Calculated properties

Calculations on rock-salt ZrC with PET-MAD-S 1.6 (machine-learned potential) (remark: without LO-TO splitting) yield a top optical phonon of 393 cm-1. In experiments on ZrC (Fm-3m), the zone-centre TO phonon is 13 THz (zone-centre optical mode, TO and LO not distinguished).
Calculations on B3 AlAs with DFT (PBEsol) (remark: without LO-TO splitting) yield a top optical phonon of 353 cm-1. When it is measured, the highest zone-centre phonon is 363 cm⁻¹ (zinc blende, Raman).
With SevenNet-0 (machine-learned potential), we obtain for Be3CdS2Te2 in Cmm2 (remark: without LO-TO splitting) a top optical phonon of 486 cm-1.
Calculations on zinc-blende GaBi in F-43m with DFT (PBE) (remark: without LO-TO splitting) yield a top optical phonon of 169 cm-1.
With SevenNet-0 (machine-learned potential), we obtain for NbGaCs4Cl12 in R-3m (remark: without LO-TO splitting) a top optical phonon of 318 cm-1.
With DFT (PBEsol), we obtain for cristobalite-like BPO4 (remark: without LO-TO splitting) a top optical phonon of 1098 cm-1.
With MACE-MPA-0 (machine-learned potential), we obtain for Pb6C5 in C2/m (remark: without LO-TO splitting) a top optical phonon of 355 cm-1.
With SevenNet-l3i5 (machine-learned potential), we obtain for Al2AsSb in P-4m2 (+3% biaxial strain in the (001) plane) (remark: without LO-TO splitting) a top optical phonon of 312 cm-1.
With PBE+D3(BJ), we obtain for alpha-SnO (biaxially strained by +3.6% in the (001) plane) (remark: without LO-TO splitting) a top optical phonon of 389 cm-1.
Calculations on Ba2TaOsO6 in P4/mmm with MACE-MPA-0 (machine-learned potential) (remark: without LO-TO splitting) yield a top optical phonon of 587 cm-1.
With SevenNet-0 (machine-learned potential), we obtain for VMo2NiSi2 in Pmma (remark: without LO-TO splitting) a top optical phonon of 457 cm-1.
With DFT (PBEsol), we obtain for alpha-BeSO4 (remark: without LO-TO splitting) a top optical phonon of 1093 cm-1.
Calculations on TiZn2GeO6 in R3 with MACE-MPA-0 (machine-learned potential) (remark: without LO-TO splitting) yield a top optical phonon of 662 cm-1.
Calculations on 1T-SnSe2 (+1% [1-100] uniaxial strain) with PBE+D3(BJ) (remark: without LO-TO splitting) yield a top optical phonon of 239 cm-1.
With PET-MAD-S 1.6 (machine-learned potential), we obtain for a sheet of TaWS4 (+3% biaxial strain in its plane) (remark: without LO-TO splitting) a top optical phonon of 381 cm-1.
Calculations on ordered W0.5Mo0.5Al5 in P312 with PET-OMAD-S (machine-learned potential) (remark: without LO-TO splitting) yield a top optical phonon of 392 cm-1.
Calculations on Cd4SSeTe2 in R3m with MACE-MPA-0 (machine-learned potential) (remark: without LO-TO splitting) yield a top optical phonon of 246 cm-1.
Calculations on TaSbO5 in Pm with DFT (PBEsol) (remark: without LO-TO splitting) yield a top optical phonon of 884 cm-1.
Calculations on ordered Ge0.125Si0.875 in P-4m2 (biaxially strained by -2% in the (001) plane) with revPBE (remark: without LO-TO splitting) yield a top optical phonon of 504 cm-1.
Calculations on rock-salt LaP (+3% biaxial strain in (001), no Poisson relaxation) with PET-OMAD-S (machine-learned potential) (remark: without LO-TO splitting) yield a top optical phonon of 167 cm-1.
With GFN1-xTB (tight binding), we obtain for Ge3Si in C2/m (+1% uniaxial strain along [001]) (remark: without LO-TO splitting) a top optical phonon of 417 cm-1.
With PET-OMAD-S (machine-learned potential), we obtain for CsAsF6 in R-3 (on the lattice of CsSbF6) (remark: without LO-TO splitting) a top optical phonon of 660 cm-1.
Calculations on AlN in Fm-3m (+1% [111] uniaxial strain) with DFT (PBEsol) (remark: without LO-TO splitting) yield a top optical phonon of 455 cm-1. Measurements on AlN (F-43m) find a highest zone-centre phonon of 646 cm⁻¹ (film, infrared spectroscopic ellipsometry).
Calculations on GaIn2PSb2 in C2/m with PET-MAD-S 1.6 (machine-learned potential) (remark: without LO-TO splitting) yield a top optical phonon of 465 cm-1.